Simulation summary

With GGA-PBEsol, we obtain for W incorporated on the Mo sublattice in wolframite-type MnMoO₄ (1 out of 4) a net spin magnetization integrated over the cell of 0.000 μB and a highest spin moment of any atom of 3.683 μB.
Calculations on a neutral Bi-on-Au antisite in Au2Bi in Fd-3m (24-atom cell, Bi-rich) with GGA-PBE (remark: doubtful) yield a defect formation enthalpy ΔHf of 1.25 eV.
Calculations on Sn4S5Se3 in P3m1 with HSE06@PBE yield a calculated direct band gap of 1.667 eV. Measurements on SnS1.25Se0.75 (alloy, P-3m1) find an optical gap of 1.71 eV (300 K, piezoreflectance).
With r²SCAN, we obtain for tetragonal WSi₂ (with +2% equibiaxial strain applied parallel to (001)) a mean density of states in a window of roughly ±0.4 eV centred on EF of 0.101 states/eV per atom.
With GGA-PBEsol, we obtain for S substituting for P in Ga2Al2N3P in P3m1 (1 in 4) a substitution energy E_sub of -0.75 eV.
Calculations on tetragonal Sr₂RuNbO₆ in I4/m with PW91 yield a mean density of states in a window of roughly ±0.4 eV centred on EF of 0.297 states/eV per atom, a near-EF spin polarization of -62.45 % and a highest spin moment of any atom of 0.738 μB.
With GGA-PBEsol, we obtain for hexagonal CoPd(11-20) surface in P-6m2 (thickness t = 5.3 Å) a work function of 4.67 eV.
Calculations on As incorporated on the Te sublattice (site 2 of 3) in trigonal WMoSeTe₃ in P3m1 (8.33% As doping) with rev-vdW-DF2 yield an a of 3.452 Å, a c-axis length of 13.76 Å, an average distance from the dopant site to its 3 nearest neighbors of 2.578 Å and a volume change per atom of -1.844 %.
Calculations on Ag substituting for Ir in Zr2Ir in I4/mcm (1 in 8) with LDA yield a mean density of states in a window of roughly ±0.4 eV centred on EF of 1.165 states/eV per atom.
With PET-MAD-S 1.6 (machine-learned potential), we obtain for Ga2NAs in R3m an atomic volume of 16.7 Å³ per atom.
Calculations on monoclinic Ta₂Nb₄CN₂ in C2 with PET-OMat-S (machine-learned potential) yield a GH of 102.3 GPa, an isotropic Young's modulus in the Voigt–Reuss–Hill (VRH) scheme of 269.2 GPa, a maximum phonon frequency at Γ (simulation cell) of 651.6 1/cm, a mixing enthalpy with respect to P-31m Ta₆CN₂ and P-31m Nb₆CN₂ of 0.771 meV atom⁻¹, a Poisson's ratio (Voigt–Reuss–Hill average) of 0.316 and a polycrystalline longitudinal elastic wave velocity vl of 6.080 km/s.
With BLYP, we obtain for hexagonal BaAl₂P₂(11-20) surface in P6₃/mmc (thickness t = 7.9 Å) a calculated band gap Eg of 0.58 eV.
With LDA, we obtain for In incorporated on the Zn sublattice (site 1 of 5) in trigonal MgZn₅S₃Se₃ in P3m1 (1 out of 15) (remark: doubtful: the moment doesn't fit the electron count, so bands are partly filled on this k-mesh) a net spin magnetization integrated over the cell of 0.871 μB and a highest spin moment of any atom of 0.231 μB.
Calculations on trigonal ZnNiTe₂(10-10) surface in P-3m1 (thickness t = 3.7 Å) with r²SCAN yield a mean density of states in a window of roughly ±0.2 eV centred on EF of 0.414 states/eV per atom.
With HSEsol, we obtain for an isolated sheet of epsilon-MoO₃ (3L) an electron affinity of 6.43 eV. In experiments on MoO3 (Pnma), the electron affinity is 6.4 eV.
Calculations on rhombohedral NaLiMgC₂O₆ in R3 with r²SCAN (remark: doubtful: it includes the strain energy of another functional's geometry) yield an enthalpy of formation of -2.05 eV/atom.